Computed values

PBE+U gives alpha-MnO4S (under biaxial strain of +1.5% in the (100) plane) a magnetic moment per atom of 0.83 Bohr magnetons per atom.
PET-OMat-S (machine-learned potential) gives tetragonal MnNi3 in #123 a mean atomic volume of 10.8 Å^3/atom. Experimentally, MnNi3 (Pm-3m) has a volume of 11.60 Å³/atom (diffraction).
PW91 predicts that Nb4MoN5 in R-3m (at 10 GPa) has a computed band gap E_g of 0.00 eV.
PBE predicts that hexagonal AgSb3Zr5 in #193 has a mean atomic volume of 21.6 Å^3/atom.
PET-MAD-S 1.6 (machine-learned potential) predicts that tetragonal ordered W0.5Mo0.5O3 in #99 (under biaxial strain of -1.5% in the (001) plane) has a lowest zone-center optical phonon frequency (negative if imaginary) of -123.0 cm⁻¹.
HSE06 predicts that tetragonal ordered Hf0.5Ti0.5O2 in #119 has a computed band gap E_g of 3.65 eV. Experimentally, Hf0.5Ti0.5O2 (orthorhombic, Pbcn) has an optical gap of 3.42 eV (film, annealed, indirect allowed transition, XPS Hf:Ti 0.38:0.62, optical absorption).
WC gives HfFe6Ga6 in Immm a near-Fermi-level density of states (DOS, window half-width ≈ 0.4 eV) of 0.562 states/eV per atom, a spin polarization P close to the Fermi level of -29.67 % and a largest local magnetic moment (spin contribution) of 1.818 μB.
HSE06 gives a sheet of InCr2FeO4Cl4 (remark: not the ground state) a magnetic moment per atom of 0.92 Bohr magnetons per atom.
LDA gives hexagonal FNa in #194 a mean atomic volume of 14.0 Å^3/atom. In experiments on FNa (Fm-3m), the volume is 12.49 Å³/atom (341 K, diffraction).
PET-MAD-S 1.6 (machine-learned potential) gives L10 GaTi (under biaxial strain of +2.4% in the (001) plane) a ΔE vs. the undeformed cell of 10.01 meV atom⁻¹ and a mean in-plane stress σ_∥ (positive = tensile) of 4.189 GPa.
PBE gives rhombohedral ordered W0.75Mo0.25O3 in #148 (under biaxial strain of +2% in the (11-20) plane) a lattice parameter c of 6.767 angstrom, a volumetric mass density of 6.051 g/cm^3, an average nearest-neighbor distance of 1.923 angstrom, a minimum first-shell distance around O of 1.911 angstrom, a longest O–neighbour distance in the first coordination sphere of 1.962 angstrom and an out-of-plane strain ε_⊥ for the (11-20) orientation of -1.497 %.
PBE predicts that rhombohedral CdN2V in #166 has a volumetric mass density of 7.102 g/cm^3, an average nearest-neighbor distance of 2.159 angstrom, a lattice constant a of 3.029 angstrom, a lattice parameter c of 16.90 angstrom and an avg. NN distance at the Cd site (6 neighbors) of 2.460 angstrom.
PET-OMat-S+D3(BJ) (machine-learned potential) gives trigonal ordered In0.5Ga0.5Se in #164 a shear modulus (VRH average) of 15.61 GPa, a Hill-averaged Young's modulus of 39.83 GPa, an elastic tensor component C11 of 71.98 GPa, an elastic tensor component C12 of 24.21 GPa, an elastic tensor component C13 of 11.73 GPa and an elastic tensor component C33 of 41.26 GPa.
LDA predicts that simple cubic Bi has an elastic tensor component C44 of 5.80 GPa and a Poisson's ratio (Hill) of 0.345. Experiment gives Bi (R-3m) a Poisson's ratio of 0.33 (polycrystal, 295 K).
LAK gives cubic ordered NaTa0.5Nb0.5O3 in #225 a m_e* of 0.45 m_e.
revTPSS gives GaS in F-43m a near-Fermi-level density of states (DOS, window half-width ≈ 0.2 eV) of 0.787 states/eV per atom and a mean Fermi speed of 3.799 10⁵ m/s.
PBE gives trigonal In2N3Y in #164 (in the YSc2N3 lattice) a shear modulus (VRH average) of 110.8 GPa, a Hill-averaged Young's modulus of 284.9 GPa, an elastic tensor component C11 of 393.0 GPa, an elastic tensor component C12 of 150.0 GPa and an elastic tensor component C13 of 132.8 GPa.
r2SCAN+rVV10 gives rhombohedral CoFeNi2 in #160 a magnetic moment per atom of 1.57 Bohr magnetons per atom.
revPBE+D3(BJ) predicts that orthorhombic Ba2Si in #62 (remark: doubtful: it includes the strain energy of another functional's geometry) has a heat of formation of -0.33 eV/atom. When it is measured, the formation enthalpy is -107 kJ/mol (powder, Knudsen effusion vapour pressures).
r2SCAN gives zircon (O4SiZr) (under uniaxial strain of -1.5% in the [110] direction) (remark: without LO-TO splitting) a highest Γ-point phonon frequency of 1015 cm⁻¹. As measured, unstrained O4SiZr (zircon, tetragonal, I41/amd) has a highest zone-centre phonon of 1008 cm⁻¹ (Raman spectroscopy).
MACE-MPA-0 (machine-learned potential) predicts that monoclinic Nb3W4 in #12 has a heat of formation of -0.06 eV/atom.
r2SCAN gives laurite (RuS2) a lattice constant a of 5.632 angstrom, a volumetric mass density of 6.142 g/cm^3, an average nearest-neighbor distance of 2.245 angstrom, a minimum first-shell distance around Ru of 2.360 angstrom and a longest Ru–neighbour distance in the first coordination sphere of 2.360 angstrom. As measured, it has a = 5.609 Å (pyrite) and a density of 6 g/cm³ (laurite, pyrite type).
r2SCAN gives NiCu8Al3 in I-4m2 (on the lattice of NiCu8Sn3) a near-Fermi-level density of states (DOS, window half-width ≈ 0.4 eV) of 0.339 states/eV per atom.
PBE gives magnesite (CMgO3) in #167 (under biaxial strain of +1% in the (0001) plane) an out-of-plane strain ε_⊥ for the (0001) orientation of -0.724 %.
PBEsol predicts that WC-type MoN has a heat of formation of -0.51 eV/atom. When MoN (phase not stated) is measured, the formation enthalpy is -17 kcal/mol.
PBEsol predicts that In2Al2N3As in Cm (-2.4% uniaxial strain along [010]) has a longest Al–neighbour distance in the first coordination sphere of 2.010 angstrom and a mean lateral strain ε_lat of 0.788 %.
LDA predicts that rhombohedral CdPbSeTe in #160 (under uniaxial strain of -1.6% in the [0001] direction) has a lowest zone-center optical phonon frequency (negative if imaginary) of 62.22 cm⁻¹.
PET-OMat-S (machine-learned potential) predicts that 3R-CaSi2 (under biaxial strain of -2.4% in the (0001) plane) (remark: without LO-TO splitting) has a highest Γ-point phonon frequency of 438 cm⁻¹. Experimentally, unstrained CaSi2 (layered Zintl phase, R-3m) has a highest zone-centre phonon of 415 cm⁻¹ (powder, Raman spectroscopy).
PBE gives orthorhombic C3Ta2V in #71 (under biaxial strain of +1.2% in the (100) plane) a near-Fermi-level density of states (DOS, window half-width ≈ 0.2 eV) of 0.434 states/eV per atom.
PBE gives rhombohedral ordered Sn0.5Ge0.5S0.25Se0.75 in #166 (under biaxial strain of +2.4% in the (0001) plane) a mean atomic volume of 25.4 Å^3/atom.
PBE predicts that orthorhombic Ir2RuW in #25 has a near-Fermi-level density of states (DOS, window half-width ≈ 0.2 eV) of 0.612 states/eV per atom and a mean Fermi speed of 4.846 10⁵ m/s.
MACE-MPA-0 (machine-learned potential) predicts that orthorhombic BGa2P3 in #44 (+3% biaxial (001) strain at constant perpendicular cell length) has a ΔE vs. the undeformed cell of 16.90 meV atom⁻¹ and a mean in-plane stress σ_∥ (positive = tensile) of 4.860 GPa.